First-principles data

compound  symmetry  system  method  volume [Å³/atom]  experiment
Ta4Al  No. 69  -  r2SCAN  17.6  -
PdSi2  No. 12  -  PBEsol  15.4  -
Y4P3Bi  No. 221  -  PET-MAD-S 1.6+D3(BJ) (machine-learned potential)  24.8  -
NdCuSi  P4/nmm  -  r2SCAN  20.0  NdCuSi (P63/mmc): volume = 20.01 Å³/atom (diffraction)
Co2NiAl5  R-3m  at 4.5 GPa  MACE-MPA-0 (machine-learned potential)  13.5  -
Pb3S2Te  C2/m  C2/m order  optPBE-vdW  30.2  -
TaS2  No. 205  -  LDA  17.5  TaS2 (Fmm2): volume = 35.06 Å³/atom (diffraction)
RuPt3Al4  P4/mmm  -  HSE06  14.0  -
C4H6N2Te2Si  Pmmn  at 1 GPa  rVV10  14.7  -
HfNi6Ge6  No. 191  -0.75% equibiaxial strain in (0001)  PBEsol  12.9  -
RuCoNi2Si8  No. 166  pressure: 12 GPa  PET-MAD-S 1.6 (machine-learned potential)  12.4  -
Pt2Se3  No. 166  -1% equibiaxial strain in (0001)  rev-vdW-DF2  20.1  -